Simulation summary

Task: estimate the DFT-r2SCAN result for cubic ZrTaRu2 (space group Fm-3m, No. 225).
Answer: theoretical band gap Eg 0.00 eV

In the lab, FeGe (P6/mmm) shows a band gap of 0 eV (hexagonal kagome (CoSn type), metallic, no gap).
Task: estimate the HISS result for hexagonal FeGe (space group P6/mmm).
Answer: theoretical band gap Eg 0.00 eV

Q: What does r²SCAN+D3(BJ)+SOC give for trigonal CdZnSeTe (space group P3m1, No. 156) (-3% biaxial strain in the (0001) plane)?
A: The theoretical band gap Eg is 0.25 eV.

Q: What does DFT-HSE06 give for Mg2Cd3S5 (space group R3m)?
A: The theoretical band gap Eg is 2.72 eV.

When InPO4 (orthorhombic, Cmcm) is measured, the band gap is 4.5 eV.
Task: estimate the M06 result for orthorhombic indium orthophosphate (space group Cmmm, No. 65).
Answer: theoretical band gap Eg 3.60 eV

Task: estimate the HISS result for rhombohedral CrCu3TeSe3 (space group R3m, No. 160).
Answer: theoretical band gap Eg 0.00 eV

When GaTaO4 (P2/c) is measured, the band gap is 4.61 eV (powder, diffuse reflectance).
Task: estimate the DFT-HSE06 result for orthorhombic gallium orthotantalate (space group Pnc2, No. 30).
Answer: theoretical band gap Eg 5.12 eV

In experiments on LaFe2Ge2 (I4/mmm), the band gap is 0 eV (a metal, no gap).
Q: What does HSE12 give for tetragonal LaFe2Ge2 (space group I4/mmm, No. 139)?
A: The theoretical band gap Eg is 0.00 eV.

Q: What does DFT (LDA) give for orthorhombic ordered Ga0.4Al0.6P (space group Imm2, No. 44) (on the lattice of Ga2Al3As5)?
A: The theoretical band gap Eg is 1.60 eV.

Q: What does DFT-HSE06 give for NiAg2Sn2 (space group P-6m2)?
A: The theoretical band gap Eg is 0.00 eV.

Q: What does DFT-HSE06 give for trigonal CdSnF6 (space group P312, No. 149)?
A: The theoretical band gap Eg is 6.18 eV.

Task: estimate the SCAN0 result for cubic cesium tetrahydridoborate (space group F-43m, No. 216).
Answer: theoretical band gap Eg 7.83 eV

Q: What does HSE06+D3 give for monoclinic RhAlCl6 (space group C2, No. 5)?
A: The theoretical band gap Eg is 3.60 eV.

Q: What does HISS give for rhombohedral Ge5SSe2Te2 (space group R3m, No. 160) (remark: doubtful: it relaxed to a cell whose proportions differ from the given one's by over 8%)?
A: The theoretical band gap Eg is 0.76 eV.

Q: What does BEEF-vdW give for orthorhombic TaTiN2 (space group Cmc21, No. 36)?
A: The theoretical band gap Eg is 0.00 eV.

Task: estimate the DFT-HSE06 result for AgCdAlSe3 (space group Cm).
Answer: theoretical band gap Eg 1.33 eV